Calculated properties

tetragonal ordered Zr₀.₅Ti₀.₅Cu (P4/mmm, tetragonal) / EAM (force field) / polycrystalline shear modulus in the Voigt-Reuss-Hill approximation 41.23 GPa / Hill-averaged Young's modulus 110.9 GPa / elastic stiffness coefficient c11 137.6 GPa / elastic stiffness coefficient c12 112.5 GPa / elastic stiffness coefficient c13 105.3 GPa / elastic stiffness coefficient c33 149.6 GPa
orthorhombic platinum silicide, (001) surface, 12.0 Å thick film / DFT (r2SCAN) / work function φ 4.8 eV; vs expt.: PtSi (Pnma): work function = 4.97 eV
orthorhombic Na₂Bi₂SO₃ (Imm2, orthorhombic) / MACE-MPA-0 (machine-learned potential) / average volume per atom 20 Å³ per atom
orthorhombic nickel monosilicide (NiSi) (Pmmn, orthorhombic) / vdW-DF-C09 / calculated E_gap 0.0 eV; vs expt.: NiSi (Pnma): band gap = 0 eV (metallic, no gap)
trigonal ordered Cd₀.₅Zn₀.₅S (P3m1, trigonal), Hg_Cd center (site 2 of 2), 1 in every 8 substituted / GLLB-SC / calculated maximum gap around the Fermi energy 2.240 eV / calculated E_LUMO − E_HOMO 2.240 eV
monoclinic Te₂GeO₆ (P2₁/c, monoclinic), (010) surface, 13.8 Å thick film / HSE06@PBE / calculated E_gap 4.0 eV
InAl2As3 (P3m1), (11-20) surface, 8.3 Å film / SCAN (remark: doubtful: it includes the strain energy of another functional's geometry) / surface energy γ 0.7 J m-2
ε-Cu₃Sn (Pmmn, orthorhombic), (001) surface, 9.6 Å thick film / DFT-PBE / mean density of states in a window of roughly ±0.2 eV centred on EF 0.388 states/eV per atom
CdHgSTe (R3m) / Stillinger-Weber (force field) / elastic stiffness coefficient c44 19.69 GPa / νH 0.321 / longitudinal sound velocity vl (polycrystalline) 3.417 km/s / transverse acoustic velocity vT in polycrystalline form 1.753 km/s / Debye characteristic temperature from elastic data 190.0 K
β-Sn (I41/amd) / DFT-PBEsol / unit-cell parameter a 5.825 angstrom / lattice parameter c 3.167 angstrom; vs expt.: a = 5.83, c = 3.18 Å (tetragonal, 298 K)
rhombohedral Bi₂Te₂Se (R3̄m, rhombohedral), 2D slab, thickness of 3 layers / HSE06@PBE / calculated smallest valence-to-conduction band gap at the same k-point 0.606 eV; vs expt.: bulk Bi2Te2Se (kawazulite, rhombohedral tetradymite-type, R-3m): band gap = 0.3 eV (single crystal, 295 K, infrared reflectance with Kramers-Kronig analysis)
hexagonal cesium mercury antimonide CsHgSb (P6₃/mmc, hexagonal), Ge_Sb center, 1 in every 8 substituted / revTPSS (remark: doubtful) / net spin magnetic moment per cell 0.438 μB / largest on-site spin moment 0.053 μB
orthorhombic tungsten titanium vanadium oxide W₂TiVO₈ (Cmmm, orthorhombic) / MACE-MPA-0 (machine-learned potential) (remark: doubtful: it relaxed to a cell whose proportions differ from the given one's by over 8%) / B0 177 GPa
rhombohedral tin lead silicide SnPbSi₆ (R3m, rhombohedral), (112̄0) surface, 12.3 Å thick film / DFT-PBE / mean nearest-neighbor separation 2.451 angstrom / vertical distance between the film's topmost and bottommost nuclei 11.60 angstrom / shortest interatomic distance 2.333 angstrom
Si5C2Ge3 (Cm), (010) surface, 3.5 Å film / DFT (r2SCAN) / valence band maximum below the vacuum level 5.1 eV
trigonal SnGe₂SeTe₂ (P3m1, trigonal) / PET-MAD-S 1.6 (machine-learned potential) (remark: without LO-TO splitting) / ω_max(Γ) 184 cm-1
cubic BaF2 (Fm-3m), neutral Ba vacancy, 24-atom cell, Ba-rich / DFT-PBE / energy of formation 13.3 eV
Sn3Si2GeC6 (Cm) / SCAN (remark: doubtful: it includes the strain energy of another functional's geometry) / mixing enthalpy with respect to R3m SnSiC₂ and R3m SnGeC₂ -4.013 meV atom⁻¹
hexagonal close-packed ruthenium, (0001) surface, 12.9 Å thick film / PBEsol+SOC (remark: doubtful: it includes the strain energy of another functional's geometry) / surface energy γ 3.0 J m-2
triclinic ordered CdSe₀.₅Te₀.₅ (P1, triclinic), neutral Oᵢ center, 24-atom simulation cell, with respect to the elemental phases / DFT (r2SCAN) (remark: doubtful: it includes the strain energy of another functional's geometry) / energy of formation -0.3 eV
hcp cobalt (P6₃/mmc, hexagonal), (0001) surface, 17.8 Å thick film / DFT-PBE / mean density of states in a window of roughly ±0.2 eV centred on EF 0.887 states/eV per atom / spin polarization near EF -65.95 % / largest on-site spin moment 1.833 μB
orthorhombic titanium molybdenum silicide Ti₂MoSi₆ (C222, orthorhombic), W_Mo center, 1 in every 4 substituted / r2SCAN+SOC (remark: doubtful: it includes the strain energy of another functional's geometry) / substitution energy 0.5 eV
rhombohedral ordered InSe₀.₅S₀.₅ (R3m, rhombohedral), 2D slab, layer count 1 / HSE06@PBE / calculated E_gap 2.4 eV
orthorhombic titanium niobium oxide TiNbO₄ (Cmmm, orthorhombic), (010) surface, 6.8 Å thick film / CHGNet 0.3.0 (machine-learned potential) / surface energy γ 0.3 J m-2